formula, symmetry, functional, result, lab value
Cr2MnTeO8, #65, r²SCAN+U, Vzz(Mn) -7.77 ×10²¹ V/m²; asymmetry parameter η of the Mn EFG tensor 0.09; size of the Mn NMR quadrupolar coupling CQ 62.0 MHz; highest ν_NQR(Mn) 18.6 MHz; Vzz(Cr) 2.69 ×10²¹ V/m²; asymmetry parameter η of the Cr EFG tensor 0.51, -
ZnPt12O16, Fm-3, r2SCAN meta-GGA, N(EF) with SOC 0.43 per eV per atom; cohesive energy Ec including the spin-orbit interaction 4.40 eV atom⁻¹, -
Ga2CdSiO6, #15, r2SCAN meta-GGA, energy above the ground-state hull 77 meV/atom; cohesion energy 5.00 eV atom⁻¹; density ρ 5.08 g/cm3, -
CeCaNaCl6, #163, r²SCAN+U shifted to the HSE06 gap, direct-transition absorption onset at α = 1 × 10⁴ cm⁻¹ 6.21 eV; theoretical absorption onset energy minus bandgap 1.36 eV; direct-transition absorption onset at α = 10 × 10⁴ cm⁻¹ 7.83 eV; α at 589 nm (direct transitions only) 0.00 per μm; maximum theoretical PV efficiency for a 0.5-micrometer-thick absorber (direct absorption only) 0.0 %, -
perovskite WLaN3, -, r2SCAN meta-GGA, average QTAIM atomic volume of La 17.8 Å3; average QTAIM atomic volume of W 9.7 Å3; average QTAIM atomic volume of N 12.5 Å3, -
Mg9Ge5, #148, r2SCAN meta-GGA, bulk modulus B 57 GPa, -
C10H10BrNO3S, #2, r²SCAN+rVV10, valence-band separation Ev1 − Ev2 0.07 eV, -
Lu2MnTiO6, P21/c, r²SCAN+U, energy above the ground-state hull 16 meV/atom; density ρ 7.99 g/cm3, -
Ga3AuY, #119, r2SCAN meta-GGA, "4p orbital population per Ga atom (occupied states) 2.4; gallium 4p band centre (filled states only, Fermi level at zero) -3.92 eV", -
Pt9La2Ba, #166, r2SCAN meta-GGA, N(EF) with SOC 0.70 per eV per atom, -
NiRb4SbCl12, #65, r²SCAN+U+rVV10, "hole effective mass along b 2.3 m_0; hole eff. mass (a direction) 4.9 m_0; m*h,∥c 9.9 m_0", -
Zr7Ba2O16, #148, r2SCAN meta-GGA, 5p orbital population per Ba atom (occupied states) 5.9; VBM-referenced center of mass of the occupied Ba 5p partial DOS -9.86 eV; 4d orbital population per Zr atom (occupied states) 1.7; VBM-referenced center of mass of the occupied Zr 4d partial DOS -2.87 eV; 2p orbital population per O atom (occupied states) 5.0; VBM-referenced center of mass of the occupied O 2p partial DOS -1.87 eV, -
Al3AgSr, #107, r2SCAN meta-GGA, Sr-4d N(EF) per eV per Sr atom 0.38; Ag-4d N(EF) per eV per Ag atom 0.052; Al-3p N(EF) per eV per Al atom 0.32, -
CoCsS2, #12, r²SCAN+rVV10, Co–S nearest-neighbor distance 2.19 Å; Cs–S nearest-neighbor distance 3.44 Å, -
Ag(PF6)2, P-1, r²SCAN+rVV10, spin splitting between the valence band edges 0.14 eV; spin splitting between the conduction band edges 5.29 eV, -
C10H8CaCuO11, #15, r²SCAN+rVV10, net magnetization 0.036 T, -
TlHg5Br11, C2/m, r²SCAN+rVV10, Vzz(Tl) -10.9 ×10²¹ V/m²; asymmetry parameter η of the Tl EFG tensor 0.40, -
NiAgF3, #148, r²SCAN+U, mean Bader charge on silver atoms 0.78 e; mean Bader charge on nickel atoms 1.48 e; mean Bader charge on fluorine atoms -0.76 e, -
TlPrTe2, R-3m, r²SCAN+rVV10, valence-band separation Ev1 − Ev2 0.89 eV, -
LaKP2S6, #14, r2SCAN meta-GGA, 3p orbital population per S atom (occupied states) 4.6; VBM-referenced center of mass of the occupied S 3p partial DOS -1.94 eV, -
InFeNb2, #123, r2SCAN meta-GGA, "4d orbital population per Nb atom (occupied states) 4.3; niobium 4d band centre (filled states only, Fermi level at zero) -2.08 eV; 3d orbital population per Fe atom (occupied states) 6.7; iron 3d band centre (filled states only, Fermi level at zero) -2.12 eV; 5s orbital population per In atom (occupied states) 1.0; indium 5s band centre (filled states only, Fermi level at zero) -6.33 eV", -
Au3Sn2Bi3, Cmcm, r²SCAN+rVV10, real part of the dielectric function at 633 nm -20; imaginary part of the dielectric constant at a wavelength of 633 nm 30, -
ZnMoO4, C2/c, HSE06 hybrid DFT, theoretical minimum direct energy gap 4.22 eV; theoretical E_gap with SO coupling 4.08 eV, "ZnMoO4 (P2/c): optical gap = 3.17 eV (at an unstated temperature, by optical absorption, on a powder of microcrystals), band gap = 3.17 eV (powder, diffuse reflectance)"
C3H9Cl2N5, #2, r²SCAN+rVV10, H–N nearest-neighbor distance 1.01 Å; C–H nearest-neighbor distance 1.08 Å; C–N nearest-neighbor distance 1.33 Å; H–Cl nearest-neighbor distance 2.03 Å, -
Ti4C2SbAs, #187, r2SCAN meta-GGA, Ti–C nearest-neighbor distance 2.15 Å; Ti–As nearest-neighbor distance 2.61 Å; Ti–Sb nearest-neighbor distance 2.89 Å, -
Zr2CeF11, #72, r²SCAN+U, site-projected magnetic moment of Ce 0.95 μ_B, -
LaPtGe, P-6m2, r2SCAN meta-GGA, E_f -1.18 eV atom⁻¹, -
InRhSc, #62, r2SCAN meta-GGA, Rh–In nearest-neighbor distance 2.67 Å; Sc–Rh nearest-neighbor distance 2.69 Å, -
Fr2SnAt2Cl2, I4/mmm, HSE06 hybrid DFT, theoretical bandgap energy 2.05 eV, -
LiZrNiGa, F-43m, r2SCAN meta-GGA, E_f -0.55 eV atom⁻¹, -
Al5RhSc, #123, r2SCAN meta-GGA, elastic constant C11 220 GPa; elastic constant C12 38.4 GPa; elastic constant C13 66.2 GPa; elastic constant C33 208 GPa; elastic constant C44 78.3 GPa; elastic constant C66 54.0 GPa, -
Al12Mg16Y, #217, r2SCAN meta-GGA, ε2 at 0.5 eV excluding the intraband (Drude) term 133; ε2 at 0.75 eV excluding the intraband (Drude) term 77; ε2 at 1 eV excluding the intraband (Drude) term 65; ε2 at 1.25 eV excluding the intraband (Drude) term 70; ε2 at 1.5 eV excluding the intraband (Drude) term 59; ε2 at 2 eV excluding the intraband (Drude) term 27, -